formula	space group	case	functional	remark	result	experiment
tetragonal CdInGaGeN₄	I4̄	uniaxial [100] strain of -1%	hybrid DFT (HSE06)	-	lattice parameter c 9.040 angstrom; calculated density 6.737 g/cm3; mean distance to the closest neighbouring atom 1.958 angstrom; minimum first-shell distance around N 1.861 angstrom; longest N bond length in the first coordination shell 2.247 angstrom; average transverse strain 0.403 %	-
hexagonal TiAuAl	P6₃/mmc	(101̄0) biaxial strain, ε = -1.5%	DFT (r2SCAN)	-	lattice parameter c 5.668 angstrom; calculated density 9.447 g/cm3; mean distance to the closest neighbouring atom 2.636 angstrom; minimum first-shell distance around Al 2.537 angstrom; longest Al bond length in the first coordination shell 2.947 angstrom; strain perpendicular to the (101̄0) plane 1.231 %	unstrained TiAuAl (InNi2 type, P63/mmc): a = 4.407, c = 5.829 Å (annealed at 500 C, quenched, X-ray powder diffraction)
hexagonal Bi₂Ge₃O₉	P6₃/m	(112̄0) biaxial strain, ε = -2.4%	r²SCAN+D3(BJ)	-	lattice parameter c 9.617 angstrom; calculated density 6.496 g/cm3; mean distance to the closest neighbouring atom 1.792 angstrom; minimum first-shell distance around O 1.723 angstrom; longest O bond length in the first coordination shell 1.790 angstrom; strain perpendicular to the (112̄0) plane 1.338 %	unstrained Bi2Ge3O9 (P63/m): a = 7.006, c = 9.786 Å (diffraction)
rhombohedral barium hexafluoroiridate(IV) (BaIrF₆)	R3̄m	uniaxial [112̄0] strain of -3%	DFT (r2SCAN)	-	lattice parameter c 7.302 angstrom; calculated density 6.322 g/cm3; mean distance to the closest neighbouring atom 2.047 angstrom; minimum first-shell distance around Ir 1.940 angstrom; longest Ir bond length in the first coordination shell 1.958 angstrom; average transverse strain 1.139 %	-
tetragonal Sr₂Pd₃CuBi₄	P4̄m2	uniaxial [100] strain of -2.4%	DFT (r2SCAN)	-	lattice parameter c 11.26 angstrom; calculated density 9.165 g/cm3; mean distance to the closest neighbouring atom 2.898 angstrom; minimum first-shell distance around Pd 2.712 angstrom; longest Pd bond length in the first coordination shell 2.807 angstrom; average transverse strain 0.940 %	-
hexagonal Nb₂NiAl₃	P6₃/mmc	(101̄0) biaxial strain, ε = -1.2%	DFT (r2SCAN)	-	lattice parameter c 7.694 angstrom; calculated density 6.217 g/cm3; mean distance to the closest neighbouring atom 2.543 angstrom; minimum first-shell distance around Ni 2.426 angstrom; longest Ni bond length in the first coordination shell 2.438 angstrom; strain perpendicular to the (101̄0) plane 0.645 %	-
rhombohedral perovskite potassium niobate	-	(101̄0) biaxial strain, ε = -1%	DFT (PBEsol)	-	lattice parameter c 6.875 angstrom; calculated density 4.703 g/cm3; mean distance to the closest neighbouring atom 2.070 angstrom; minimum first-shell distance around O 1.875 angstrom; longest O bond length in the first coordination shell 2.166 angstrom; strain perpendicular to the (101̄0) plane 1.113 %	unstrained KNbO3 (rhombic, Amm2): density 4.64 g/cm³
tetragonal AgCdHgBSe₄	I4̄	uniaxial [100] strain of +2%	hybrid DFT (HSE06)	-	lattice parameter c 11.42 angstrom; calculated density 6.438 g/cm3; mean distance to the closest neighbouring atom 2.301 angstrom; minimum first-shell distance around Cd 2.655 angstrom; longest Cd bond length in the first coordination shell 2.656 angstrom; average transverse strain -0.760 %	-
COS	R3m	-1% biaxial strain in the (10-10) plane	HSE06+D3	-	lattice parameter c 5.825 angstrom; calculated density 1.473 g/cm3; mean distance to the closest neighbouring atom 1.290 angstrom; minimum first-shell distance around S 1.546 angstrom; longest S bond length in the first coordination shell 1.546 angstrom	unstrained COS (F0_2, R3m): a = 6.21, c = 5.87 Å (below 135 K)
β-beryllium oxide	-	(100) biaxial strain, ε = +1%	hybrid DFT (HSE06)	-	lattice parameter c 2.706 angstrom; calculated density 2.892 g/cm3; mean distance to the closest neighbouring atom 1.623 angstrom; minimum first-shell distance around O 1.623 angstrom; longest O bond length in the first coordination shell 1.677 angstrom; strain perpendicular to the (100) plane -0.696 %	unstrained BeO (P42/mnm): a = 4.75, c = 2.47 Å (diffraction); unstrained BeO (beta, tetragonal, P42/mnm): density 2.69 g/cm³
rhombohedral Sb₃Se₄	R3̄m	uniaxial [112̄0] strain of -3.6%	r²SCAN+D3(BJ)	-	lattice parameter c 37.75 angstrom; calculated density 5.883 g/cm3; mean distance to the closest neighbouring atom 2.769 angstrom; minimum first-shell distance around Sb 2.694 angstrom; longest Sb bond length in the first coordination shell 3.159 angstrom; average transverse strain 2.825 %	-
tetragonal IrWO₄	I4₁md	uniaxial [100] strain of -0.8%	DFT (r2SCAN)	-	lattice parameter c 6.349 angstrom; calculated density 10.94 g/cm3; mean distance to the closest neighbouring atom 1.959 angstrom; minimum first-shell distance around Ir 2.009 angstrom; longest Ir bond length in the first coordination shell 2.071 angstrom; average transverse strain 0.163 %	-
trigonal Ba₃CaSn₂O₉	P3̄m1	(101̄0) biaxial strain, ε = -2%	DFT (r2SCAN)	-	lattice parameter c 7.273 angstrom; calculated density 6.166 g/cm3; mean distance to the closest neighbouring atom 2.225 angstrom; minimum first-shell distance around Ba 2.919 angstrom; longest Ba bond length in the first coordination shell 3.070 angstrom; strain perpendicular to the (101̄0) plane 2.028 %	-
tetragonal titanium orthosilicate (TiSiO₄)	I4₁/a	uniaxial [110] strain of +4.5%	DFT (r2SCAN)	-	lattice parameter c 10.06 angstrom; calculated density 4.314 g/cm3; mean distance to the closest neighbouring atom 1.714 angstrom; minimum first-shell distance around Si 1.655 angstrom; longest Si bond length in the first coordination shell 1.675 angstrom; average transverse strain -1.601 %	-
rhombohedral Ca₃NiMnO₆	R3̄c	(112̄0) biaxial strain, ε = -1.2%	DFT (r2SCAN)	not the ground state	lattice parameter c 10.38 angstrom; calculated density 4.408 g/cm3; mean distance to the closest neighbouring atom 2.036 angstrom; minimum first-shell distance around Ni 2.101 angstrom; longest Ni bond length in the first coordination shell 2.118 angstrom; strain perpendicular to the (112̄0) plane 0.810 %	unstrained Ca3NiMnO6 (K4CdCl6 type, R-3c): a = 9.096, c = 10.567 Å
rhombohedral CuInSn₂O₆	R3	uniaxial [112̄0] strain of +2%	DFT (r2SCAN)	-	lattice parameter c 14.64 angstrom; calculated density 6.803 g/cm3; mean distance to the closest neighbouring atom 2.051 angstrom; minimum first-shell distance around In 2.136 angstrom; longest In bond length in the first coordination shell 2.305 angstrom; average transverse strain -0.713 %	-
Fe8S4TeSe3	I4mm	+1.2% uniaxial strain along [100]	r²SCAN+D3(BJ)	-	lattice parameter c 10.59 angstrom; calculated density 5.590 g/cm3; mean distance to the closest neighbouring atom 2.180 angstrom; minimum first-shell distance around Fe 2.125 angstrom; longest Fe bond length in the first coordination shell 2.600 angstrom; average transverse strain -0.459 %	-
LiCo2IO6	R3	+0.75% biaxial strain in the (10-10) plane	hybrid DFT (HSE06)	-	lattice parameter c 12.94 angstrom; calculated density 5.872 g/cm3; mean distance to the closest neighbouring atom 1.937 angstrom; minimum first-shell distance around Li 2.153 angstrom; longest Li bond length in the first coordination shell 2.209 angstrom; strain perpendicular to the (101̄0) plane -0.556 %	-
hexagonal nitrogen (N)	P6₃/mmc	(0001) biaxial strain, ε = -2%	HSE06+D3	doubtful: two programs disagree under rev-vdW-DF2	lattice parameter c 7.508 angstrom	unstrained N2 (hexagonal, P63/mmc): a = 4.03, c = 6.59 Å (39 K)
CaAu2Se2	P-3m1	-	DFT (r2SCAN)	doubtful	lattice parameter c 7.255 angstrom	-
rhombohedral MgCdSeTe	R3m	(101̄0) biaxial strain, ε = -1%	hybrid DFT (HSE06)	-	lattice parameter c 21.54 angstrom; calculated density 4.674 g/cm3; mean distance to the closest neighbouring atom 2.676 angstrom; minimum first-shell distance around Cd 2.655 angstrom; longest Cd bond length in the first coordination shell 2.780 angstrom; strain perpendicular to the (101̄0) plane 0.955 %	-
Nb3W3Ga2	R32	+1% biaxial strain in the (11-20) plane	DFT (r2SCAN)	-	lattice parameter c 8.809 angstrom; calculated density 12.31 g/cm3; mean distance to the closest neighbouring atom 2.605 angstrom; minimum first-shell distance around W 2.522 angstrom; longest W bond length in the first coordination shell 3.176 angstrom	-
trigonal thallium(I) selenide (Tl₂Se)	P3̄m1	-	DFT (r2SCAN)	doubtful	lattice parameter c 5.801 angstrom	-
rhombohedral Pb₄CdS₃Se₂	R3m	(112̄0) biaxial strain, ε = +1.5%	hybrid DFT (HSE06)	-	lattice parameter c 52.26 angstrom; calculated density 7.453 g/cm3; mean distance to the closest neighbouring atom 2.879 angstrom; minimum first-shell distance around Cd 2.775 angstrom; longest Cd bond length in the first coordination shell 3.272 angstrom; strain perpendicular to the (112̄0) plane -1.563 %	-